[DFT (r2SCAN)] CoNiB2 (space group No. 31): ΔHf = -0.26 eV per atom
[DFT (r2SCAN)] full-Heusler Co2TiGa: ΔHf = -0.51 eV per atom; vs experimental value: formation enthalpy -216.8 kJ/mol (powder, 298 K, high-temperature direct synthesis calorimetry)
[DFT (r2SCAN)] MgPd3HgIn (space group No. 129): ΔHf = -0.55 eV per atom
[r2SCAN+D4] SbAsO4 (space group No. 11): ΔHf = -1.41 eV per atom
[DFT (r2SCAN)] RbSrTiRuO6 (space group F-43m): ΔHf = -2.37 eV per atom
[DFT (r2SCAN)] YNiGe (space group No. 44), spin-restricted: ΔHf = -0.80 eV per atom
[DFT (r2SCAN)] CsNiI3 (space group No. 194): ΔHf = -0.92 eV per atom
[DFT (r2SCAN)] Rb3Pd2PtF9 (space group No. 164): ΔHf = -2.04 eV per atom
[r2SCAN+rVV10] MgPdIn (space group No. 6): ΔHf = -0.43 eV per atom
[DFT (r2SCAN)] Co9Ni (space group P-3m1): ΔHf = 0.01 eV per atom
[DFT (r2SCAN)] Sc6ZnGa (space group Fm-3m): ΔHf = -0.23 eV per atom
[DFT (r2SCAN)] Co2As (dicobalt arsenide) (space group No. 38): ΔHf = 0.00 eV per atom; vs experimental value: Co2As (phase not stated): formation enthalpy -13.5 kcal/mol (298 K)
[r2SCAN+rVV10] Rb2K2PtSe5 (space group No. 51): ΔHf = -0.99 eV per atom
[DFT-PBE] AcAu2 (space group No. 191): ΔHf = -0.85 eV per atom
[r2SCAN+rVV10] Mn3O2Cl2 (space group No. 166): ΔHf = -1.72 eV per atom
[DFT-PBE] Li3BeMnN4 (space group I-4): ΔHf = -0.44 eV per atom
[DFT-PBE] NaClO4 (sodium perchlorate) (space group No. 216): ΔHf = -0.44 eV per atom; vs experimental value: NaClO4 (Cmcm): formation enthalpy -383.3 kJ/mol (298.15 K, evaluated thermochemical table)
[DFT (r2SCAN)] Pb2PtO6 (space group Pnnm), no spin: ΔHf = -0.82 eV per atom
[DFT (r2SCAN)] SmIr2P2 (space group No. 5): ΔHf = -1.09 eV per atom
[hybrid DFT (HSE06)] Ag2CuO2 (space group Immm): ΔHf = -0.23 eV per atom
[r2SCAN+rVV10] Cs3InBr6 (space group No. 14): ΔHf = -1.65 eV per atom
[DFT (r2SCAN)] BaCuGaH6 (space group No. 156): ΔHf = -0.11 eV per atom
[DFT-PBE] CaFe2Ge2 (space group No. 12): ΔHf = -0.32 eV per atom
[DFT-PBE] LaCoSi (space group No. 129): ΔHf = -0.68 eV per atom